Computed values

With HSEsol, we obtain for IrSrO3 (No. 63) an average volume per atom of 11.9 Å^3/atom.

Calculations on Mg2Cd2CoCu3 (P4/mmm) (2 + 2 superlattice) with DFT-PBEsol yield an isotropic Young's modulus in the Voigt–Reuss–Hill (VRH) scheme of 89.96 GPa, a C11 of 175.2 GPa, a C12 of 20.10 GPa, a C13 of 85.67 GPa, a C33 of 113.0 GPa and a C44 of 73.71 GPa.

Calculations on ordered GaAs0.5P0.5 (No. 29) ((2,2) superlattice) with DFT (r2SCAN) yield an average volume per atom of 21.4 Å^3/atom.

With DFT-PBEsol, we obtain for CoPdPt6Si2Ge2 (P1) (2 + 2 superlattice) a D(E) averaged from about 0.4 eV below to about 0.4 eV above E_F of 0.344 states/eV per atom.

Calculations on ordered HfI2.5Br0.5 (No. 38) with HSE06+D3(BJ) yield a calculated VBM–CBM gap of 0.00 eV.

With DFT-PBEsol, we obtain for Nb2Se3 (P21/m) a D(E) averaged from about 0.4 eV below to about 0.4 eV above E_F of 0.449 states/eV per atom.

Calculations on Sc3Ru2Co (P4/mmm) with hybrid DFT (HSE06) (remark: doubtful: it includes the strain energy of another functional's geometry) yield a ΔH_f of -0.54 eV atom⁻¹.

With DFT (r2SCAN), we obtain for AgPd2La2 (No. 65) a ΔH_f of -0.70 eV atom⁻¹.

Calculations on ordered K0.5Na0.5YbSe2 (No. 164) ((2,2) superlattice) with hybrid DFT (HSE06) (remark: 4f levels left out) yield a calculated VBM–CBM gap of 2.81 eV.

Calculations on IrRuGa2 (No. 225) with SevenNet-l3i5 (machine-learned potential) yield an average volume per atom of 14.1 Å^3/atom.

With hybrid DFT (HSE06), we obtain for CrB-type nickel monoboride an average volume per atom of 7.8 Å^3/atom. As measured, it has a volume of 8.02 Å³/atom (diffraction).

Calculations on ordered YSn0.5Ge0.5 (No. 38) ((3,3) superlattice) with DFT-PBEsol yield a ΔH_f of -0.89 eV atom⁻¹.

With DFT (r2SCAN), we obtain for Co2WNbTa2Ti2 (No. 115) ((2,2) superlattice) a D(E) averaged from about 0.4 eV below to about 0.4 eV above E_F of 0.749 states/eV per atom.

With DFT (LDA), we obtain for LuLaCa4Ge2N2 (No. 123) ((1,1) superlattice) a D(E) averaged from about 0.4 eV below to about 0.4 eV above E_F of 0.090 states/eV per atom.

Calculations on 3R-niobium diselenide with PBEsol+DMFT yield a largest long-lived d-shell local moment in the paramagnetic state of 0.272 μ_B, a largest instantaneous d-shell magnetic moment of 1.713 μ_B and a mass enhancement factor of 1.190.

With DFT-PBEsol, we obtain for AuPt4Ru (No. 38) a crystallographic density D_x of 19.73 g/cm³, a mean nearest-neighbor separation of 2.706 angstrom, a length of lattice vector a of 4.587 angstrom, a lattice constant b of 2.737 angstrom, a c of 14.46 angstrom and an Au–neighbour distance averaged over the 12 closest atoms of 2.804 angstrom.

Calculations on BaHI (P4/nmm) with DFT (r2SCAN) yield a crystallographic density D_x of 5.026 g/cm³, a mean nearest-neighbor separation of 3.001 angstrom, a length of lattice vector a of 4.738 angstrom, a c of 7.808 angstrom and a H–neighbour distance averaged over the 4 closest atoms of 2.724 angstrom. In the lab, BaHI (P4/nmm) shows a density of 4.8 g/cm³ (PbClF type, 298 K) and a = 4.818, c = 7.851 Å (PbFCl type).

Calculations on MnCoZn2 (P4/mmm) with MACE-MPA-0 (machine-learned potential) yield a ΔH_f of -0.03 eV atom⁻¹.

With RPA@r2SCAN, we obtain for CdHgS2 (R-3m) a ΔH_f of -0.42 eV atom⁻¹.

Calculations on Sc2LaSi (No. 63) with DFT (r2SCAN) yield a ΔH_f of -0.49 eV atom⁻¹.

With HSEsol, we obtain for ordered TiCoSi0.5Ge0.5 (No. 11) ((2,2) superlattice) a calculated VBM–CBM gap of 0.00 eV.

With hybrid DFT (HSE06), we obtain for Pt2FeW (No. 123) (remark: doubtful: it includes the strain energy of another functional's geometry) a ΔH_f of -0.39 eV atom⁻¹.

With hybrid DFT (HSE06), we obtain for MnSeS (No. 164) ((4,4) superlattice) a calculated VBM–CBM gap of 0.00 eV.

With HLE17, we obtain for AlScFe6N (No. 123) ((2,2) superlattice) a D(E) averaged from about 0.4 eV below to about 0.4 eV above E_F of 0.775 states/eV per atom, a spin polarisation near the Fermi level of -65.02 % and a maximum atom-resolved spin moment of 2.539 μ_B.

Calculations on Mg2YSi2 (I4/mmm) with hybrid DFT (HSE06) yield a calculated VBM–CBM gap of 0.00 eV.

Calculations on Nb2Hf (No. 63) with BEEF-vdW yield a calculated VBM–CBM gap of 0.00 eV.

With rMS-RPBEl, we obtain for HfZrTi2Ge2 (P21/m) (2 + 2 superlattice) (remark: doubtful: it includes the strain energy of another functional's geometry) a ΔH_f of -0.75 eV atom⁻¹.

With DFT (LDA), we obtain for InCr4 (No. 87) (remark: not the ground state; doubtful) a D(E) averaged from about 0.4 eV below to about 0.4 eV above E_F of 0.800 states/eV per atom.

Calculations on NiCoIr2Cr2 (No. 6) ((1,1) superlattice) with DFT (LDA) yield a D(E) averaged from about 0.4 eV below to about 0.4 eV above E_F of 0.989 states/eV per atom.

Calculations on FeCo4Pd3 (I4/mmm) with DFT-PBEsol (remark: doubtful) yield a D(E) averaged from about 0.4 eV below to about 0.4 eV above E_F of 1.081 states/eV per atom and a maximum atom-resolved spin moment of 2.754 μ_B.

Calculations on AuAgTi2 (No. 25) ((1,1) superlattice) with MACE-MPA-0 (machine-learned potential) yield a ΔH_f of -0.15 eV atom⁻¹.

With hybrid DFT (HSE06), we obtain for Ag2InGaO4 (P2/m) (1 + 1 superlattice) an electron effective mass m* of 0.33 m0.